According to G₀W₀@HSE06, Zn<sub>2</sub>FeO<sub>3</sub> (space group I-4m2) (start: HSE06) has a band gap by G0W0 from HSE06 of 1.46 eV, a least direct gap within one spin by G0W0 from HSE06 of 1.61 eV, a splitting of the conduction edge between the spins by G0W0 from HSE06 of 0.00 eV and a splitting of the valence edge between the spins by G0W0 from HSE06 of 0.00 eV.
According to G₀W₀@HSE06, perovskite potassium cobalt fluoride (start: HSE06) has a band gap by G0W0 from HSE06 of 7.62 eV, a least direct gap within one spin by G0W0 from HSE06 of 7.67 eV, a splitting of the conduction edge between the spins by G0W0 from HSE06 of 0.00 eV and a splitting of the valence edge between the spins by G0W0 from HSE06 of 0.00 eV.
At the G₀W₀@HSE06 level, LiNiFe2O4 (space group P1) (start: HSE06) shows a band gap by G0W0 from HSE06 of 0.97 eV, a least direct gap within one spin by G0W0 from HSE06 of 1.06 eV, a splitting of the conduction edge between the spins by G0W0 from HSE06 of 1.57 eV and a splitting of the valence edge between the spins by G0W0 from HSE06 of 2.03 eV.
According to G₀W₀@HSE06, γ-manganese dioxide (space group C2/m) (start: HSE06) has a band gap by G0W0 from HSE06 of 2.35 eV, a least direct gap within one spin by G0W0 from HSE06 of 2.61 eV, a splitting of the conduction edge between the spins by G0W0 from HSE06 of 0.23 eV and a splitting of the valence edge between the spins by G0W0 from HSE06 of 0.41 eV. Experiment gives MnO2 (β) a band gap of 0.26 eV (thermal gap from intrinsic conduction, intrinsic conductivity vs temperature).
According to G₀W₀@HSE06, manganese titanate-II (start: HSE06) has a band gap by G0W0 from HSE06 of 3.98 eV, a least direct gap within one spin by G0W0 from HSE06 of 3.99 eV, a splitting of the conduction edge between the spins by G0W0 from HSE06 of 0.00 eV and a splitting of the valence edge between the spins by G0W0 from HSE06 of 0.00 eV.
At the G₀W₀@HSE06 level, vanadium antimonate (space group Cmmm) (start: HSE06) shows a band gap by G0W0 from HSE06 of 3.09 eV, a least direct gap within one spin by G0W0 from HSE06 of 3.19 eV, a splitting of the conduction edge between the spins by G0W0 from HSE06 of 0.00 eV and a splitting of the valence edge between the spins by G0W0 from HSE06 of 0.00 eV.
At the G₀W₀@HSE06 level, cobalt monochloride (space group Fm-3m) (start: HSE06) shows a band gap by G0W0 from HSE06 of 2.23 eV, a least direct gap within one spin by G0W0 from HSE06 of 2.54 eV, a splitting of the conduction edge between the spins by G0W0 from HSE06 of 0.00 eV and a splitting of the valence edge between the spins by G0W0 from HSE06 of 0.00 eV.
At the G₀W₀@HSE06 level, chromium niobate (space group Cmmm) (start: HSE06) shows a band gap by G0W0 from HSE06 of 2.37 eV, a least direct gap within one spin by G0W0 from HSE06 of 2.40 eV, a splitting of the conduction edge between the spins by G0W0 from HSE06 of 0.00 eV and a splitting of the valence edge between the spins by G0W0 from HSE06 of 0.00 eV. Experiment gives CrNbO4 (alloy, P42/mnm) a band gap of 2.39 eV (UV-vis diffuse reflectance).
At the G₀W₀@HSE06 level, AgMnF₃ (space group I4/mcm) (start: HSE06) shows a band gap by G0W0 from HSE06 of 4.38 eV, a least direct gap within one spin by G0W0 from HSE06 of 4.44 eV, a splitting of the conduction edge between the spins by G0W0 from HSE06 of 0.00 eV and a splitting of the valence edge between the spins by G0W0 from HSE06 of 0.00 eV.
According to G₀W₀@HSE06, Mn<sub>2</sub>FeO<sub>3</sub> (space group C2/m) (start: HSE06) has a band gap by G0W0 from HSE06 of 2.35 eV, a least direct gap within one spin by G0W0 from HSE06 of 2.37 eV, a splitting of the conduction edge between the spins by G0W0 from HSE06 of 0.00 eV and a splitting of the valence edge between the spins by G0W0 from HSE06 of 0.00 eV.
According to G₀W₀@HSE06, AgCoF<sub>3</sub> (space group P2<sub>1</sub>/m) (start: HSE06) has a band gap by G0W0 from HSE06 of 4.43 eV, a least direct gap within one spin by G0W0 from HSE06 of 4.43 eV, a splitting of the conduction edge between the spins by G0W0 from HSE06 of 0.00 eV and a splitting of the valence edge between the spins by G0W0 from HSE06 of 0.00 eV.
According to G₀W₀@HSE06, FeMoF6 (space group R-3) (start: HSE06) has a band gap by G0W0 from HSE06 of 3.31 eV, a least direct gap within one spin by G0W0 from HSE06 of 3.35 eV, a splitting of the conduction edge between the spins by G0W0 from HSE06 of 2.21 eV and a splitting of the valence edge between the spins by G0W0 from HSE06 of 3.44 eV.